1. rhombohedral C1 N3 Ti4 in R-3m, #166, dilute solid solution of palladium: DFT (r2SCAN) ΔH_sol(Pd) 3.55 eV, solution energy of Pd at the solubility limit 3.91 eV, relaxation volume of the Pd solute 13.2 Å3
2. arsenopyrite-type RuSbS, start: HSE06: G0W0 from HSE06 (with r2SCAN's spin-orbit coupling added) smallest direct quasiparticle gap from G0W0 on top of HSE06, including SOC 1.65 eV, excess of the smallest direct quasiparticle bandgap over the fundamental one in one-shot GW from HSE06, with spin–orbit interaction 0.09 eV
3. TaS in P-6m2: DFT (r2SCAN) K0 210 GPa
4. orthorhombic B1 In11 O48 W12 in Cmm2, #35: r2SCAN+U crystal density 8.14 g/cc
5. trigonal Dy1 Mg5 Sb4 in P-3m1, #164: DFT (r2SCAN) (remark: 4f moments left out) magnetic moment 0.00 μB per atom
6. MoAs2O7 in P21/c: r2SCAN, of the electrons alone, at long wavelengths linear birefringence 0.130, index of refraction (n) 1.879
7. cubic Ba2 O6 Te1 Zn1 in Fm-3m, #225: G0W0 from r2SCAN onset energy of fast electron-initiated impact ionization (G0W0) 12.4 eV, G0W0 quasiparticle lifetime of electrons 15 eV above the conduction band minimum 4.12 fs, calculated G0W0 quasiparticle gap used in the ionisation rate calculation 3.17 eV [lab value: Ba2 O6 Te1 Zn1 (12-layer polytype, R-3m): band gap = 3.52 eV (powder, UV-visible absorption)]
8. (101) monoclinic Hf2 N3 Zr2 surface in C2/m, #12: DFT (r2SCAN) electron work function 2.92 eV
9. La24Al7TiO48 in Cm: hybrid DFT (HSE06) cell volume per atom 15.6 Å3/atom
10. tetragonal ordered Mg0.4Hg0.6Se in I-4m2, #119: hybrid DFT (HSE06) calculated minimum direct energy gap 1.09 eV
11. chalcopyrite ZnGeP2: the study of doping limits (r2SCAN, against HSE06's band edges) EC − EF at the n-type doping limit 0.23 eV, p-type doping limit relative to the valence band maximum -0.15 eV, higher of the two doping limits, each measured into the gap from its band edge 0.23 eV
12. Sc6CN2 in C2/m, (20-1) surface: DFT (r2SCAN) electron work function 4.41 eV